DFT results

[r2SCAN] θ-tantalum mononitride [P-6m2]: lattice parameter a = 2.936 Å, unit-cell edge length c = 2.885 Å, D_calc = 15.03 g/cm^3, avg. NN distance r_NN = 2.226 Å, shortest Ta nearest-neighbour distance = 2.226 Å, first-shell Ta bond distance (max.) = 2.226 Å; vs experiment: a = 2.936, c = 2.885 Å (B_h); TaN (phase not stated): density = 13.8 g/cm³ (given as specific gravity)
[r2SCAN] Ti2CoNiSi2 [R3m]: lattice parameter a = 3.854 Å, unit-cell edge length c = 20.29 Å, D_calc = 5.145 g/cm^3, avg. NN distance r_NN = 2.347 Å
[r2SCAN] La6In2C [Fm-3m], pressure: 3 GPa: lattice parameter a = 10.10 Å, D_calc = 6.928 g/cm^3, avg. NN distance r_NN = 2.741 Å, shortest C nearest-neighbour distance = 2.504 Å, first-shell C bond distance (max.) = 2.504 Å, volumetric change = -6.913 %
[PBEsol] germanium-IV: lattice parameter a = 6.950 Å, D_calc = 5.749 g/cm^3, avg. NN distance r_NN = 2.460 Å; vs experiment: a = 6.932 Å, density = 5846 kg/m³ (δ, cubic, metastable, decompressed from high pressure)
[r2SCAN+D3(BJ)] C6Cl2N2S4 [P21/c], pressure: 4 GPa: lattice parameter a = 3.510 Å, length of lattice vector b = 7.513 Å, unit-cell edge length c = 15.20 Å, D_calc = 2.509 g/cm^3, avg. NN distance r_NN = 1.486 Å, shortest S nearest-neighbour distance = 1.626 Å; vs experiment: C6Cl2N2S4 (P21/c): a = 3.85, b = 7.958, c = 15.528 Å (293 K, X-ray diffraction, on the paper's own axes)
[r2SCAN] La2Ir3InSi4 [P-4m2], pressure: 1.5 GPa: lattice parameter a = 4.253 Å, unit-cell edge length c = 10.22 Å, D_calc = 9.721 g/cm^3, avg. NN distance r_NN = 2.604 Å, average distance from the In site to its 4 nearest neighbors = 2.630 Å
[r2SCAN] CaIn2SiO6 [Cc], -3.6% biaxial strain in the (001) plane: lattice parameter a = 10.39 Å, length of lattice vector b = 8.800 Å, unit-cell edge length c = 5.669 Å, D_calc = 5.239 g/cm^3, avg. NN distance r_NN = 1.887 Å, shortest O nearest-neighbour distance = 1.605 Å
[r2SCAN] W2Mo2CrC5 [Pm], Amm2 order with 0% unlike pairs: lattice parameter a = 2.883 Å, length of lattice vector b = 2.800 Å, unit-cell edge length c = 12.50 Å, D_calc = 11.13 g/cm^3, avg. NN distance r_NN = 2.158 Å
[r2SCAN+rVV10] C12H14MnN4O14 [P-1], pressure: 0.5 GPa: lattice parameter a = 7.145 Å, length of lattice vector b = 7.683 Å, unit-cell edge length c = 8.295 Å, D_calc = 2.028 g/cm^3, avg. NN distance r_NN = 1.163 Å, shortest Mn nearest-neighbour distance = 2.020 Å
[HSE06] alpha-niobium(IV) oxide: lattice parameter a = 13.71 Å, unit-cell edge length c = 5.936 Å, D_calc = 5.946 g/cm^3, avg. NN distance r_NN = 1.947 Å, shortest Nb nearest-neighbour distance = 1.913 Å, first-shell Nb bond distance (max.) = 2.166 Å; vs experiment: a = 13.7, c = 5.99 Å (powder neutron diffraction), density = 5980 kg/m³, or 5.98 g/cm³
[HSE06] LaAgTiO4 [P4/nmm], pressure: 3 GPa: lattice parameter a = 3.695 Å, unit-cell edge length c = 13.38 Å, D_calc = 6.519 g/cm^3, avg. NN distance r_NN = 2.058 Å, shortest La nearest-neighbour distance = 2.370 Å, first-shell La bond distance (max.) = 2.661 Å; vs experiment: LaAgTiO4 (P4/nmm) at ambient pressure: a = 3.747, c = 13.275 Å (diffraction)
[r2SCAN] CoIr3Ge2 [P-6m2], at 4 GPa: lattice parameter a = 4.141 Å, unit-cell edge length c = 5.454 Å, D_calc = 16.01 g/cm^3, avg. NN distance r_NN = 2.470 Å, shortest Ge nearest-neighbour distance = 2.391 Å, first-shell Ge bond distance (max.) = 2.391 Å
[r2SCAN] C4H4As8 [P21/c], at 8 GPa: lattice parameter a = 9.771 Å, length of lattice vector b = 5.723 Å, unit-cell edge length c = 11.38 Å, D_calc = 4.756 g/cm^3, avg. NN distance r_NN = 1.616 Å, shortest H nearest-neighbour distance = 1.084 Å
[r2SCAN] Sc2N [P63mc]: lattice parameter a = 3.233 Å, unit-cell edge length c = 10.71 Å, D_calc = 3.560 g/cm^3, avg. NN distance r_NN = 2.225 Å
[r2SCAN+rVV10] Ge2Sn2TeSSe2 [Cm], pressure: 0.5 GPa (remark: doubtful: two programs disagree under rev-vdW-DF2): lattice parameter a = 14.31 Å
[r2SCAN] LaYAl2O6 [Imm2], +0.8% uniaxial deformation along [100]: lattice parameter a = 5.339 Å, length of lattice vector b = 7.462 Å, unit-cell edge length c = 5.314 Å, D_calc = 5.926 g/cm^3, avg. NN distance r_NN = 1.984 Å, shortest Al nearest-neighbour distance = 1.888 Å
[r2SCAN] MoMn2Ga [Fm-3m] (remark: doubtful): lattice parameter a = 6.127 Å, D_calc = 7.957 g/cm^3, avg. NN distance r_NN = 2.653 Å
[r2SCAN] Li2MgY3S6 [C2/m]: lattice parameter a = 6.665 Å, length of lattice vector b = 11.55 Å, unit-cell edge length c = 6.586 Å, D_calc = 3.460 g/cm^3, avg. NN distance r_NN = 2.674 Å, β angle of the conventional unit cell = 109.6 degrees
[PBEsol] Co2Au3In2Bi [Pmm2], at 4 GPa: lattice parameter a = 4.351 Å, length of lattice vector b = 6.320 Å, unit-cell edge length c = 5.178 Å, D_calc = 13.38 g/cm^3, avg. NN distance r_NN = 2.644 Å, shortest Au nearest-neighbour distance = 2.707 Å
[PBEsol] Fe3Sn [P63/mmc], +1% uniaxial deformation along [1-100]: lattice parameter a = 5.387 Å, unit-cell edge length c = 4.243 Å, D_calc = 8.975 g/cm^3, avg. NN distance r_NN = 2.496 Å, shortest Sn nearest-neighbour distance = 2.671 Å, first-shell Sn bond distance (max.) = 2.714 Å; vs experiment: unstrained Fe3Sn (Ni3Sn type (D0_19), P63/mmc): a = 5.458, c = 4.361 Å (X-ray diffraction)
[r2SCAN] SrCuInS3 [Cmcm], -0.5% uniaxial deformation along [001]: lattice parameter a = 3.889 Å, length of lattice vector b = 12.76 Å, unit-cell edge length c = 10.06 Å, D_calc = 4.817 g/cm^3, avg. NN distance r_NN = 2.496 Å, shortest Cu nearest-neighbour distance = 2.327 Å
[HSE06+D3] C6H6N2O2 [Pna21], pressure: 4 GPa: lattice parameter a = 13.56 Å, length of lattice vector b = 11.10 Å, unit-cell edge length c = 3.331 Å, D_calc = 1.830 g/cm^3, avg. NN distance r_NN = 1.134 Å, shortest N nearest-neighbour distance = 1.015 Å; vs experiment: C6H6N2O2 (Pna21): a = 13.467, b = 11.722, c = 3.737 Å (100 K, diffraction, on the paper's own axes)
[PBEsol] SmAsO4 [I41/a], +0.8% biaxial strain in the (001) plane: lattice parameter a = 5.122 Å, unit-cell edge length c = 11.22 Å, D_calc = 6.529 g/cm^3, avg. NN distance r_NN = 1.829 Å, shortest O nearest-neighbour distance = 1.712 Å, first-shell O bond distance (max.) = 1.712 Å
[r2SCAN] AuCu3-type YSn3 [Pm-3m]: lattice parameter a = 4.697 Å, D_calc = 7.131 g/cm^3, avg. NN distance r_NN = 3.321 Å; vs experiment: a = 4.667 Å (experimental value quoted from Kawashima et al.)